First-principles data

## 4H-Ag, -3% equibiaxial strain in (0001)
PET-OMat-S (machine-learned potential) results
E_strain: 17.01 meV/atom
average of the two in-plane principal stresses (tension taken as positive): -5.545 GPa

## NaLiSe [F-43m]
PET-OMAD-S (machine-learned potential) results
Hill shear modulus: 10.83 GPa
polycrystalline Young's modulus (Hill): 28.95 GPa
maximum zone-centre vibrational frequency of the computational cell: 327.0 cm⁻¹
excess enthalpy over a mechanical mixture of Fm-3m Li2Se and Fm-3m Na2Se: 61.28 meV/atom
ν (Hill average): 0.337
polycrystalline longitudinal elastic wave velocity v_l: 4.026 km s⁻¹

## body-centered cubic Li, -0.75% equibiaxial strain in (111)
DFT (LDA) results
(ρλ)_ab: 9.326 10⁻¹⁶ Ω m²
ρ × λ parallel to the c axis: 9.386 10⁻¹⁶ Ω m²
E_strain: 0.214 meV/atom
average of the two in-plane principal stresses (tension taken as positive): -0.279 GPa

## K4HI3 [Pm-3m]
DFT (LDA) results
direction-averaged optical dielectric constant: 3.070
n_avg (long-wavelength limit, mean over directions): 1.752
birefringence Δn (n_e − n_o): 0.000

## zinc-blende ZnS [F-43m], +2.4% biaxial strain in the (001) plane, other dimensions held
DFT (PBEsol) results
mean distance to the closest neighbouring atom: 2.354 angstrom
min. Zn–1NN distance: 2.354 angstrom
distance from Zn to its farthest first-shell neighbor: 2.354 angstrom

## antiperovskite Lu3InN [Pm-3m]
PET-OMAD-S (machine-learned potential) results
compression modulus: 97 GPa

## AgPt [P-3m1]
DFT (PBEsol) results
remark: without LO-TO splitting
highest phonon wavenumber at q = 0 (without LO–TO splitting): 186 cm⁻¹

## cubic ReO3 [Pm-3m], -2.25% uniaxial strain along [110], other dimensions held
DFT (PBEsol) results
remark: doubtful
N(E) within ~0.2 eV of E_F: 0.211 states/eV per atom

## Zr2NbCN2 [I4mm]
DFT (PBEsol) results
lowest zone-center optical phonon frequency (negative if imaginary): 163.2 cm⁻¹

## zinc-blende BP [F-43m]
DFT (PBE) results
harmonic mean of the directional hole effective masses: 0.277 m0

## rock-salt BaS [Fm-3m], +0.5% biaxial strain in the (001) plane
DFT (r2SCAN) results
atomic volume: 33 Å³ per atom
experimental value: unstrained BaS (Fm-3m): volume = 32.58 Å³/atom (diffraction)

## SrAs2O6 [P-31m]
DFT (PBEsol) results
Hill shear modulus: 61.84 GPa
polycrystalline Young's modulus (Hill): 158.4 GPa
elastic stiffness constant C11: 277.6 GPa
elastic stiffness constant C12: 109.4 GPa
elastic stiffness constant C13: 57.63 GPa

## rhombohedral Al4C3, external pressure of 4 GPa
DFT (PBEsol) results
atomic volume: 11 Å³ per atom
experimental value: Al4C3 (R-3m) at ambient pressure: volume = 11.42 Å³/atom (diffraction)

## geikielite (MgTiO3) [R-3]
DFT (PBEsol) results
a-axis length: 5.050 angstrom
unit cell dimension c: 13.85 angstrom
density: 3.913 g/cm3
mean distance to the closest neighbouring atom: 1.901 angstrom
average distance from Ti to its 6 nearest neighbors: 1.980 angstrom
experimental value: a = 5.054, c = 13.905 Å (geikielite, powder, 298 K, after cooling from 890 C, X-ray diffraction), density = 3.85 g/cm³ (hexagonal, 298 K)

## TiAl [P4/mmm], 3/3 SL
DFT (PBEsol) results
N(E) within ~0.4 eV of E_F: 0.944 states/eV per atom
ħω_p (directional average): 4.242 eV
unscreened plasma energy in the basal plane: 4.463 eV
free-carrier plasma energy in the c direction: 3.760 eV
orientation-averaged ρλ product: 10.91 10⁻¹⁶ Ω m²
(ρλ)_ab: 9.592 10⁻¹⁶ Ω m²

## B2 MgAu [Pm-3m], -2.4% uniaxial deformation along [001]
vdW-DF-cx results
N(E) within ~0.2 eV of E_F: 0.275 states/eV per atom
average v_F: 13.10 10⁵ m/s
ħω_p (directional average): 8.832 eV
unscreened plasma energy in the basal plane: 8.850 eV
free-carrier plasma energy in the c direction: 8.794 eV
orientation-averaged ρλ product: 8.695 10⁻¹⁶ Ω m²